DFT results

crystal, symmetry, system, experiment, functional, remark, result
Cs₂SeS, No. 44, -, -, r2SCAN+rVV10, -, D_calc 3.53 g/cm³; decomposition energy ΔE_d (compound minus competing phases) 40 meV/atom; cohesion energy 2.96 eV atom⁻¹
HgAg₂SiTeS₃, No. 8, -, -, r2SCAN+rVV10, -, bulk modulus B_0 50 GPa
chalcopyrite copper indium sulfide, -, -, -, "the study of doping limits (r2SCAN, against HSE06's band edges)", -, "VBM-referenced Fermi energy at the hole-doping limit -0.15 eV; n-type doping limit below the conduction band minimum -0.26 eV; lower of the two doping limits, each measured into the gap from its band edge -0.26 eV"
Cu₃Y₇Te₁₂, No. 1, -, -, r²SCAN, -, volume per atom 31.3 A^3/atom
Ga₃Ni₁₂Hf, No. 229, (100) surface plane, -, r²SCAN, -, specific surface energy 2.26 J m⁻²
WHf₁₅O₃₂, No. 8, (101̄) surface plane, -, r²SCAN, -, specific surface energy 1.35 J m⁻²
Al₂Ag₂TeS₃, No. 5, -, -, r²SCAN, -, bulk modulus B_0 60 GPa
SiTe, Cmc21, -, -, r2SCAN+rVV10, -, enthalpy of formation -0.02 eV atom⁻¹
Ru₂CuO₆, No. 150, -, -, r²SCAN, -, D_calc 6.68 g/cm³; decomposition energy ΔE_d (compound minus competing phases) 23 meV/atom; cohesion energy 4.70 eV atom⁻¹; density of states at the Fermi level 0.22 per eV per atom
TiHf₂N, No. 194, (0001) surface plane, -, the study of adsorption in HSE06 (starting from r2SCAN's structures), -, HSE06 adsorption energy of O -4.209 eV
W₂Si, No. 140, -, -, r²SCAN, -, volume per atom 14.4 A^3/atom
ScTe, Fm-3m, (100) surface, -, r2SCAN+rVV10, -, work function 3.53 eV
InNi₆Cr, No. 123, -, -, r²SCAN, -, bulk modulus B_0 183 GPa
NbTiBiO₆, No. 1, -, -, r2SCAN+rVV10, -, enthalpy of formation -2.68 eV atom⁻¹
β-germanium(IV) sulfide, No. 14, (001) surface plane, -, r2SCAN+rVV10, -, ionisation energy 6.74 eV
AlGaCu₂Se₂S₂, No. 5, -, -, r²SCAN, -, volume per atom 20.0 A^3/atom
Cd₂HgMgSe₄, No. 121, -, -, HSE, -, hole Fermi surface complexity factor (HSE06) 1.6; m_h* in the lightest direction (HSE06) 0.79 m0; maximum effective mass of holes over all directions with the HSE06 hybrid functional 0.81 m0; HSE06 minimum direct VB1–VB2 splitting near the VBM 0.01 eV; assured HSE06 complexity factor for holes 1.6; assured valence-band density of states effective mass at the HSE06 level 1.11 m0
Nb₂Ba₂O₇, No. 12, -, -, r²SCAN, -, elastic shear modulus 15 GPa; Young modulus 41 GPa
CaSnSe2, R-3m, -, -, HSE, -, calculated direct gap E_g^dir 1.45 eV; bandgap calculated with spin–orbit coupling (SOC) 1.39 eV
Sc3SiS2, P-3m1, -, -, r²SCAN, -, elastic shear modulus 59 GPa; Young modulus 144 GPa
Mg₆Se₅S, No. 12, (131) surface plane, -, r²SCAN, -, ionisation energy 5.60 eV
ErB₂C₂, No. 127, (001) surface plane, -, RPBE, -, CO adsorption energy (RPBE) -1.94 eV
TmTe, Fm-3m, -, volume = 27.57 Å³/atom (diffraction), r2SCAN+rVV10, -, volume per atom 27.5 A^3/atom
monazite lanthanum chromate(V), -, -, -, r2SCAN+rVV10, -, bulk modulus B_0 112 GPa
Ag₄NaF₅, No. 139, -, -, r2SCAN+rVV10, -, volume per atom 14.0 A^3/atom
MoLu₂O₆, No. 15, -, -, r²SCAN, -, net magnetic moment μ 0.00 μB/atom
TaAg₂₄Sb₇S₃₂, No. 8, (010) surface plane, -, r²SCAN, perhaps lowered by a distortion, specific surface energy 0.39 J m⁻²
NH₃BH₃ (borazane), No. 36, -, -, r2SCAN+rVV10, -, enthalpy of formation -0.31 eV atom⁻¹
Na3VO4, I-42m, -, -, r²SCAN, -, net magnetic moment μ 0.00 μB/atom
V₄Bi₆CaO₂₀, No. 2, (010) surface plane, -, r2SCAN+U, -, cation-site NH₃ adsorption energy -1.00 eV
cubic calcium zirconium oxide, No. 221, -, "CaZrO3 (GdFeO3-type perovskite, Pnma): bulk modulus = 154 GPa (isothermal, from high-pressure compression)", r²SCAN, -, bulk modulus B_0 169 GPa
Ba3V4O13, C2/c, -, -, "an optimally tuned hybrid (PBE-based, with a spin-orbit correction)", -, calculated energy difference ΔE_g between the smallest direct and fundamental band gaps using the optimally tuned (OT) hybrid 0.05 eV